formula, space group, case, theory, mean atomic volume [A^3/atom], experiment
rutile-type zirconium(IV) oxide, -, at 4 GPa, rigid-ion Morse (force field), 12.6, ZrO2 (P21/c) at ambient pressure: volume = 11.72 Å³/atom (diffraction)
NaBeSb, "P-6m2, hexagonal", -, PET-OMAD-S (machine-learned potential), 23.0, NaBeSb (P63/mmc): volume = 23.10 Å³/atom (diffraction)
ZrS3 (zirconium trisulphide), "P2_1/m, monoclinic", -, HSE06+D3(BJ), 19.7, -
InO (indium(II) oxide), "I4/mmm, tetragonal", at 4 GPa, DFT-PBEsol, 17.3, -
MgTlF3, "Pm-3m, cubic", at 4 GPa, PET-OMat-S (machine-learned potential), 13.5, -
AlCl3 (aluminium trichloride), "R-3, rhombohedral", at 3 GPa, HSE06+D3, 20.3, AlCl3 (C2/m) at ambient pressure: volume = 22.09 Å³/atom (diffraction)
NbO (niobium(II) oxide), "R-3m, rhombohedral", -, TM, 10.9, NbO (Pm-3m): volume = 12.44 Å³/atom (diffraction)
cotunnite HfO2, Pnma, +1.2% biaxial strain in the (001) plane, DFT-r2SCAN, 10.0, unstrained HfO2 (P21/c): volume = 11.53 Å³/atom (diffraction)
ordered LiGaS0.5Se1.5, "C2, monoclinic", -, DFT-r2SCAN, 22.5, -
ordered ScOI0.25Br0.75, "Cm, monoclinic", -, rVV10, 20.9, -
BeCu2GeTeSe3, "P1, triclinic", -, r2SCAN+D3(BJ), 21.2, -
Ba3Hf2ZrO9, "P-3m1, trigonal", -, SevenNet-0 (machine-learned potential), 15.0, -
Ag2HgGeSe3Te, "Cm, monoclinic", at 1 GPa, DFT (LDA), 25.9, -
Al4RhNi, I422, -, optB86b-vdW, 15.0, -
GeSiC, "Imm2, orthorhombic", -, vdW-DF-cx, 14.5, -
ordered Ga0.5Al0.5N, "P3m1, trigonal", -, DFT-PBEsol, 10.9, -
La2ScAu, "P4mm, tetragonal", -, DFT (LDA), 25.4, -
Nb4AlC2P, P-6m2, -, DFT-PBEsol, 13.9, -
MgCdZnO3, "P-3m1, trigonal", -, DFT-PBEsol, 10.6, -
Ir2In2B, "Immm, orthorhombic", at 1.5 GPa, DFT-r2SCAN, 15.8, -
ordered ZnSe0.75S0.25, "P-43m, cubic", -, DFT-r2SCAN, 21.9, -
InGa5As6, P3m1, -, PET-OMat-S+D3(BJ) (machine-learned potential), 23.9, -
LaScPt2Zn, I-4m2, +3% biaxial strain in the (001) plane, PET-OMAD-S (machine-learned potential), 20.9, -
V3Nb3Pt2, "Pmm2, orthorhombic", -, DFT-PBEsol, 15.3, -
ordered Sc0.75Al0.25N, "I4/mmm, tetragonal", at 5 GPa, DFT-r2SCAN, 10.5, -
Ag (metallic silver), -, +0.75% biaxial strain in the (110) plane, DFT-PBEsol, 16.8, unstrained Ag (Fm-3m): volume = 17.06 Å³/atom (diffraction)
CaRuPtSi2, "I-4m2, tetragonal", -, DFT (LDA), 16.3, -
CaMg2Ag3, "P4/mmm, tetragonal", -, r2SCAN+SOC, 20.3, -
Ca2AuN, "R-3m, rhombohedral", -, DFT (LDA), 18.7, Ca2AuN (Cmcm): volume = 19.89 Å³/atom (diffraction)
Ir4Cu, "I4/m, tetragonal", -, SOGGA, 13.5, -
TiF, R-3m, -, r2SCAN+D3(BJ), 12.9, -
CsBeSb, "P-6m2, hexagonal", -, PET-OMAD-S (machine-learned potential), 30.7, -